Simulation summary

When Ga3YN4 (Pmm2, #25) is calculated with GGA-PBEsol, the calculated band gap is 1.38 eV. When Sn3Pd4Mg2 (C2/m, #12) is calculated with HSE12, the calculated band gap is 0.00 eV. As measured, TaBiBa2O6 (R-3) has a band gap of 3.2 eV (film, 40 nm, optical absorption). We ran LC-ωPBE on a vanadium-for-bismuth substitution in TaBiBa2O6 (R-3, #148) (1 in 4) (remark: doubtful) and found that its calculated widest gap near the Fermi level is 7.235 eV. We ran BEEF-vdW on the (001) face of FeMgF4 (C2/c, #15) (3.6 Å film) and found that its ionization energy is 5.82 eV. We ran r²SCAN on the (110) surface of Sn3Se4 (C2/m) (7.6 Å film) and found that its mean distance to the nearest neighbour is 2.683 Å, its distance between the film's outermost nuclei is 6.312 Å and its shortest distance between two atoms is 2.617 Å. We ran r2SCAN+D3(BJ) on a phosphorus-for-sulfur substitution (next to 3 Ti) in MoTiS2Se2 (P3m1, #156) (1 in 8) and found that its substitution energy is 2.39 eV. We ran r²SCAN on Au6Rh2Ti (Immm, #71) and found that its formation energy is -0.14 eV/atom. When a thin film exposing the (111) face of Ni6Pd2N (about 8 Å thick (on the ordered crystal's own axes), with Cu for the outermost Ni) is calculated with GGA-PBEsol, the work function is 5.11 eV. When the (100) face of Ir4Ru (I4/m, #87) (6.0 Å film) is calculated with MGGAC, the calculated band gap is 0.00 eV. When SnAt2 (P6_3mc, #186) is calculated with r2SCAN+rVV10, the formation energy is -0.63 eV/atom. When a neutral silver interstitial in Ag2Pd7Ca3 (C2/m, #12) (36-atom cell) is calculated with HSE12s, the density of states within about 0.4 eV of the Fermi level is 0.256 states/eV per atom. When a lanthanum-for-calcium substitution in In3Sc2Ca (P4/mmm, #123) (1 in 4) is calculated with HSE, the density of states within about 0.4 eV of the Fermi level is 0.483 states/eV per atom. We ran HSE on OsBaO3 (Pm-3m, #221) and found that its largest spin moment on one atom is 1.151 μB. We ran r²SCAN on the (100) face of Al2Mn3B2 (Cmmm, #65) (5.7 Å film) and found that its density of states within about 0.2 eV of the Fermi level is 0.485 states/eV per atom, its spin polarisation near the Fermi level is -10.05 % and its largest spin moment on one atom is 3.966 μB. When a neutral Ni vacancy (next to 6 Ag and 6 Ni) in Ni7Ag2 (P-31m) (27-atom cell) is calculated with GGA-PBEsol (remark: doubtful), the net spin moment of the cell is 11.46 μB. When a zinc-for-aluminum substitution (site 2 of 3) in Al3Ga3ScN7 (Cm, #8) (1 in 9) is calculated with r2SCAN+rVV10, the calculated widest gap near the Fermi level is 2.887 eV and the calculated gap between filled and empty levels is 0.050 eV. When the (0001) surface of Ca2Pd6Sn (P-3m1) (11.9 Å film) is calculated with PET-MAD-S 1.6 (machine-learned potential), the surface energy is 1.07 J/m2. When the (11-20) face of ZnNiY2O6 (R-3, #148) (8.1 Å film) is calculated with HISS, the ionization energy is 7.92 eV. We ran vdW-DF-cx on the (001) surface of Sr8N4O (F-43m) (16.2 Å film) and found that its calculated band gap is 0.00 eV. When Rh substituting for Co in MnCo2Sn (Fm-3m) (1 in 16) is calculated with GGA-PBEsol (remark: doubtful: the average over energy may be far from the value at the Fermi level itself, and can even change the other way), the spin polarisation near the Fermi level is 49.08 %. When a bismuth-for-tellurium substitution (site 1 of 4) in GaAuTe2 (P1, #1) (1 in 12) is calculated with HSE06+D3(BJ), the substitution energy is 0.64 eV. We ran HSE on the (10-10) face of ZnMn2C (P6_3/mmc, #194) (4.9 Å film) (remark: doubtful: it includes the strain energy of another functional's geometry) and found that its surface energy is 1.43 J/m2. When a neutral P vacancy in YRh5SnP2 (P4/mmm) (36-atom cell) is calculated with r2SCAN+rVV10, the density of states within about 0.4 eV of the Fermi level is 0.505 states/eV per atom. When Pt3ZnSb2 (Cmcm) is calculated with HSE12+SOC, the volume is 19.1 Å³/atom.